Computed values

| Crystal | Symmetry | Functional | Result | observed |
|---|---|---|---|---|
| beta-CuCNS | R3m, #160 | LDA | calculated min. direct gap 2.109 eV | CuCNS (rhombohedral beta-CuCNS, R3m): smallest direct gap = 3.84 eV (film, UV-vis absorption) |
| Ba2TlNbO6 | C2/m | rev-vdW-DF2 | calculated min. direct gap 2.361 eV | - |
| Na2LiSbSe4 | I-4 | HSE06 | calculated min. direct gap 2.156 eV; mh* (harmonic average over directions) 0.928 m_e | - |
| Tl2S5 | C2/m, #12 | PBEsol | calculated min. direct gap 0.670 eV | - |